LDA predicts that a 2D form of Mn$_{2}$PBiS$_{6}$ (remark: doubtful: it includes the strain energy of another functional's geometry) has an enthalpy of formation of -0.28 eV per atom.
GW (G0W0 from LDA) gives trigonal ZnHgCdS$_{3}$ [No. 156] a calculated smallest valence-to-conduction band gap at the same k-point of 1.152 eV.
PBE gives a 2D form of WTe$_{2}$ an average in-plane Young's modulus of the sheet of 85.92 N/m.
PBE+D3(BJ) gives alpha-BeBr$_{2}$ (-2.4% uniaxial strain along [001]) a static dielectric constant ε$_{0}$ of 4.1.
PBE predicts that tetragonal SnLi$_{2}$BaSe$_{4}$ [No. 113] has a density ρ of 3.968 g/cm3, a mean nearest-neighbor separation of 2.670 Å, a cell parameter a of 6.477 Å and a lattice constant c of 11.68 Å.
PW91 predicts that B2 HfPt [Pm-3m] has a calculated VBM–CBM gap of 0.00 eV.
PBE gives monoclinic HfSc$_{6}$MgO$_{12}$ [No. 5] (-1.5% biaxial strain in the (001) plane, other dimensions held) a calculated smallest valence-to-conduction band gap at the same k-point of 3.791 eV.
Measurements on As2S3 (P-1) find a = 5.758, b = 8.717, c = 10.268 Å (single crystal, single-crystal X-ray diffraction, on the paper's own axes). Measurements on unstrained As2S3 (orpiment, monoclinic, P21/c) find a density of 3.46 g/cm³. PBE+D3(BJ) gives As2S3 [P-1] (-0.75% uniaxial strain along [100]) a cell parameter a of 5.764 Å, a unit-cell edge length b of 8.560 Å, a lattice constant c of 9.956 Å, a density ρ of 3.470 g/cm3, a mean nearest-neighbor separation of 2.282 Å and a shortest S–neighbor distance in the first coordination shell of 2.273 Å.